DFT results

formula, symmetry, case, theory, V/N [Å3/atom], experiment
orthorhombic ordered Ge0.4Si0.6, Imm2, +1% uniaxial strain parallel to [001], DFT (PBEsol), 21, -
monoclinic ordered Ge2.5Si0.5N4, Pm, -0.5% uniaxial strain parallel to [010], DFT (PBEsol), 12, -
1T-PdTe2, -, at 6 gigapascals, BLYP, 25, "PdTe2 (P-3m1) at ambient pressure: volume 23.90 Å³/atom (113 K, diffraction)"
GaAl2B3N6, Cm, +3% uniaxial strain along [100], SevenNet-0+D3(BJ) (machine-learned potential), 8, -